Y2Ir3Ge5 (Ibam): theory against experiment

### Band gap
| source | value | notes |
|---|---|---|
| r²SCAN | 0.00 eV | calculated |
| experiment | 0 eV | a metal, no gap |